Computed values

With PBEsol+DMFT, we obtain for A15 Mo3Al in Pm-3n a maximum PM-phase persistent d-shell moment of 0.048 Bohr magnetons, a maximum instantaneous local moment of a d shell of 1.756 Bohr magnetons and a mass enhancement m*/m of 1.101.
Calculations on Mn8Co10NiPd in I4/mmm ((001) in-plane biaxial strain of +2.4%, no out-of-plane cell relaxation) with GGA-PBEsol yield a net magnetization of 1.80 μB per atom.
Calculations on CaV2O4 in Fd-3m with GGA-PBEsol yield a heat of formation of -2.50 eV per atom.
Calculations on Ba2PbTiO6 in Fm-3m (+2% biaxial strain parallel to (001)) with PET-OMAD-S (machine-learned potential) yield a strain energy per atom of 9.007 meV per atom and a mean in-plane normal stress in the tension-positive convention of 4.977 GPa.
With r²SCAN, we obtain for sodium yttrium oxide (NaYO2) in R-3m an average electron effective mass of 0.90 m_e.
With r²SCAN, we obtain for Cu2HgZrS2Te2 in C2 (-0.75% uniaxial strain along [001]) a calculated bandgap energy of 0.43 eV.
With LDA, we obtain for ZrMn4In in F-43m (parallel magnetic moments) a N(E) within ~0.2 eV of E_F of 1.547 states/eV per atom and a largest atomic spin magnetic moment of 0.000 Bohr magnetons.
With HSE06, we obtain for lithium hexafluorohafnate (Li2HfF6) in P-31m an atomic volume of 11.1 Å3/atom. As measured, it has a volume of 11.06 Å³/atom (293 K, diffraction).
With r2SCAN+D3(BJ), we obtain for V3ZrS8 in R-3m (lattice parameters set to Hf3ZrS8 values) a N(E) within ~0.4 eV of E_F of 0.633 states/eV per atom, a spin polarization near E_F of 84.13 % and a largest atomic spin magnetic moment of 1.345 Bohr magnetons.
With mBJ, we obtain for C5N4 in R3c (+2.25% [1-100]/[11-20] shear strain) an average electron effective mass of 4.28 m_e.
With N12-SX, we obtain for carbon dioxide-I a calculated smallest direct gap of 8.840 eV.
With MS-PBEl, we obtain for Ba2CaCu2Tl2O8 in I4/mmm (+2.4% uniaxial strain along [100]) a calculated bandgap energy of 0.00 eV.
With SevenNet-0 (machine-learned potential), we obtain for HfPtNi2Al4 in R3m an atomic volume of 14.7 Å3/atom.
With LDA, we obtain for tetragonal bismuth oxybromide (-1.5% biaxial strain parallel to (001)) an average electron effective mass of 0.33 m_e.
Calculations on tin disulfide (SnS2) in Fd-3m (at a pressure of 3 GPa) with B1WC yield a calculated smallest direct gap of 2.222 eV. In experiments on SnS2 (P-3m1) at ambient pressure, the smallest direct gap is 2.88 eV (optical measurement).
With non-SCC DFTB (tight binding), we obtain for SiO2 in P6322 (-1% uniaxial strain along [1-100]) a strain energy per atom of 0.334 meV per atom and a uniaxial stress σ (positive in tension) of -0.741 GPa.